At the DFT (PBE) level, the (11-20) surface of Sn2SeTe (R-3m) (8.6 Å film) shows an electron affinity of 3.9 eV.

At the DFT (PBE) level, the (10-11) surface of VTa2N3 (P-62m) (film thickness 4.8 Å) shows an electron affinity of 3.9 eV.

At the PBE+D3(BJ) level, the (110) surface of AlSb (F-43m) (13.2 Å film) shows an electron affinity of 4.1 eV. As measured, it has an electron affinity of 3.6 eV ((110) face, photoelectric threshold minus the band gap).

According to HSE06@PBE, the (1 1 0) surface of NaCl-type silver chloride (film thickness 9.6 Å) has an electron affinity of 4.2 eV. Experiment gives AgCl (Fm-3m) an electron affinity of 3 eV.

At the r2SCAN meta-GGA level, a two-dimensional (2D) nanosheet of beta-zirconium nitride chloride (3-layer slab) shows an electron affinity of 4.7 eV.

At the r2SCAN meta-GGA level, the (1 0 0) surface of Hf2LaKO6 (Imm2) (film thickness 11.7 Å) shows an electron affinity of 2.0 eV.

According to DFT (PBEsol), the (11-20) surface of GaAlAsSb (R3m) (12.6 Å film) has an electron affinity of 4.2 eV.

At the DFT-LDA level, the (11-20) surface of ZnMgO2 (R-3m) (film thickness 6.1 Å) shows an electron affinity of 4.6 eV.

According to LAK, the (0 0 1) surface of B1 yttrium nitride (film thickness 14.6 Å) has an electron affinity of 2.7 eV.

At the HSE06@PBE level, the (1 1 0) surface of zinc-blende SiGe (H-passivated thin film, t = 3.9 Å) shows an electron affinity of 2.5 eV.

At the r²SCAN+D3(BJ)-ATM+SOC level, the (1 0 0) surface of PbFCl-type SrFCl (film thickness 10.4 Å) shows an electron affinity of 0.9 eV.

At the r2SCAN meta-GGA level, the (10-11) surface of boron subarsenide (R-3m) (film thickness 9.7 Å) shows an electron affinity of 5.3 eV.

According to HSE03, the (11-20) surface of Al5P3As2 (R3m) (film thickness 7.9 Å) has an electron affinity of 4.1 eV.

At the HSE06 hybrid DFT level, the (10-10) surface of Pb2SnSeTe2 (P-3m1) (film thickness 11.5 Å) shows an electron affinity of 4.0 eV.

According to DFT (PBE), the (11-20) surface of Be2YN2Br (P-6m2) (9.4 Å film) (remark: doubtful: the cells may differ in a second way, such as a distortion that only some of them made, so their differences needn't come from the stated change) has an electron affinity of 2.6 eV.

At the PBE+D3(BJ) level, a two-dimensional (2D) nanosheet of MgSn3O4 (Amm2) (2-layer slab) (remark: doubtful) shows an electron affinity of 2.7 eV.

According to DFT (PBE), the (0 1 0) surface of BaPI (Cc) (film thickness 5.1 Å) (remark: doubtful: the cells may differ in a second way, such as a distortion that only some of them made, so their differences needn't come from the stated change) has an electron affinity of 2.6 eV.

At the DFT (PBE) level, a two-dimensional (2D) nanosheet of PtSnS2Se2 (C2/m) (2-layer slab) shows an electron affinity of 4.8 eV.

At the LDA+U level, the (1 0 0) surface of hafnium titanate (I-4m2) (film thickness 7.8 Å) shows an electron affinity of 3.8 eV.

At the DFT (PBEsol) level, the (1 1 0) surface of chalcopyrite-type NaPN2 (film thickness 10.5 Å) shows an electron affinity of 2.3 eV.

At the DFT (PBE) level, the (11-20) surface of GaInAsSb (R3m) (film thickness 6.6 Å) shows an electron affinity of 4.5 eV.

At the DFT (PBEsol) level, the (11-20) surface of AlScY2O6 (P-6m2) (film thickness 5.3 Å) shows an electron affinity of 1.9 eV.

At the WC level, a slab cut parallel to the (110) plane of boron phosphide (slab thickness of about 10 Å) shows an electron affinity of 5.1 eV.

According to RPBE, a sheet of HfS2 has an electron affinity of 5.0 eV.